Calculated properties

| Crystal | Symmetry | System | Method | Remark | Result | measured |
|---|---|---|---|---|---|---|
| hexagonal Ba2Ag2PBi | P-6m2, #187 | -0.75% biaxial strain in the (11-20) plane | PBE | doubtful | density of states N(E) averaged over approximately EF ± 0.2 eV 0.073 states/eV per atom | - |
| orthorhombic La2Ni2Ga3Al | Amm2, #38 | +3% biaxial strain in the (010) plane, other dimensions held | PBE | - | density of states N(E) averaged over approximately EF ± 0.2 eV 0.746 states/eV per atom; strain-induced change in total energy 21.39 meV atom⁻¹; average in-plane normal stress (+ tensile, − compressive) 5.196 GPa | - |
| CaCNi3 | Pm-3m | - | LDA | - | density of states N(E) averaged over approximately EF ± 0.2 eV 0.967 states/eV per atom; largest local magnetic moment (spin contribution) 0.001 Bohr magnetons | - |
| tetragonal TiNb4Ru5 | P4/mmm, #123 | +5.4% shear strain between [001] and [100] | PBEsol | - | density of states N(E) averaged over approximately EF ± 0.2 eV 0.965 states/eV per atom; strain-induced change in total energy 9.110 meV atom⁻¹; shear component of the stress tensor 3.800 GPa | - |
| NbMoTe3 | P21/m | on the lattice of NbMoSe3 | vdW-DF-cx | - | density of states N(E) averaged over approximately EF ± 0.2 eV 0.522 states/eV per atom | - |
| monoclinic NiPdSi2 | P21, #4 | +4.5% biaxial strain in the (100) plane, other dimensions held | r2SCAN | - | density of states N(E) averaged over approximately EF ± 0.2 eV 0.265 states/eV per atom; strain-induced change in total energy 43.29 meV atom⁻¹; average in-plane normal stress (+ tensile, − compressive) 9.428 GPa | - |
| trigonal TiYO3 | P3m1, #156 | at 5 GPa | r2SCAN | - | density of states N(E) averaged over approximately EF ± 0.2 eV 0.339 states/eV per atom; degree of spin polarisation around EF 100 %; largest local magnetic moment (spin contribution) 0.909 Bohr magnetons | TiYO3 (Pnma): ordered moment = 0.753 μB (for Ti, the component along the 7.6 Å axis, at 2 K, by neutron diffraction, on a powder) |
| orthorhombic manganese monophosphide | Pnma, #62 | +3% uniaxial strain along [010], other dimensions held | PBE | - | density of states N(E) averaged over approximately EF ± 0.2 eV 0.499 states/eV per atom; degree of spin polarisation around EF -53.51 %; largest local magnetic moment (spin contribution) 1.572 Bohr magnetons; σ (uniaxial, tension positive) 6.251 GPa | unstrained MnP (Pnma): ordered moment = 1.3 μB (for Mn) |
| NbTaSi4 | F222 | - | LDA | - | density of states N(E) averaged over approximately EF ± 0.2 eV 0.313 states/eV per atom | - |
| hexagonal HfNbN2 | P-6m2, #187 | +2% uniaxial strain along [11-20] | PBE | - | density of states N(E) averaged over approximately EF ± 0.2 eV 0.372 states/eV per atom; mean Fermi speed 4.444 10⁵ m/s; strain-induced change in total energy 5.743 meV atom⁻¹; σ (uniaxial, tension positive) 8.426 GPa | - |
| monoclinic Ag3Au2InSn2 | Pm, #6 | - | PBEsol | - | density of states N(E) averaged over approximately EF ± 0.2 eV 0.310 states/eV per atom | - |
| orthorhombic AuSb4 | Ccce, #68 | - | r2SCAN | doubtful | density of states N(E) averaged over approximately EF ± 0.2 eV 0.394 states/eV per atom | - |
| orthorhombic SiC (carborundum) | Pmma, #51 | at 4 GPa | r2SCAN | - | density of states N(E) averaged over approximately EF ± 0.2 eV 0.182 states/eV per atom; mean Fermi speed 8.776 10⁵ m/s | - |
| tetragonal ZnPbSe2 | P4mm, #99 | at 2 GPa | vdW-DF-cx | - | density of states N(E) averaged over approximately EF ± 0.2 eV 0.235 states/eV per atom; mean Fermi speed 4.783 10⁵ m/s | - |
| LaMn2Si2 | I4/mmm | - | LAK | - | density of states N(E) averaged over approximately EF ± 0.2 eV 0.593 states/eV per atom; degree of spin polarisation around EF -40.99 %; largest local magnetic moment (spin contribution) 2.474 Bohr magnetons | ordered moment = 2.4 μB (for Mn, 2 K, neutron diffraction) |
| monoclinic PdNiTe4 | P2/m, #10 | +2.25% shear strain between [010] and [100] | MS2 | - | density of states N(E) averaged over approximately EF ± 0.2 eV 0.468 states/eV per atom | - |